DFT results

According to HSE06, Au_Rh in Y-Rh-Al compound Y4RhAl in F-43m (1 out of 4) has a substitution energy E_sub of 0.62 eV.
According to SevenNet-l3i5 (machine-learned potential), the scandium zirconium nitride Sc3Zr2N4 in R-3m has a Voigt–Reuss–Hill shear modulus of 75.27 GPa, a Young's modulus (Voigt–Reuss–Hill average) of 194.6 GPa, an elastic stiffness constant C11 of 298.3 GPa, an elastic stiffness constant C12 of 117.9 GPa, an elastic stiffness constant C13 of 86.44 GPa and an elastic stiffness constant C33 of 243.8 GPa.
According to HSE06, Au substituting for Sn in alpha-PbO2-type SnO2 in Pbcn (25% Au) has a computed widest gap in the density of states around EF of 1.225 eV, a computed HOMO-LUMO energy gap ΔEHL of 1.225 eV, a net spin magnetic moment per cell of 1 Bohr magnetons and a maximum site-projected spin moment of 0.409 Bohr magnetons. In experiments on SnO2 (Pbcn), the band gap is 3.74 eV (film, optical transmission).
At the HSE06 level, 15R-SiC in R3m shows a computed widest gap in the density of states around EF of 2.891 eV and a computed HOMO-LUMO energy gap ΔEHL of 2.891 eV. In the lab, SiC (R3m) shows a band gap of 3.05 eV (15R, indirect, exciton gap).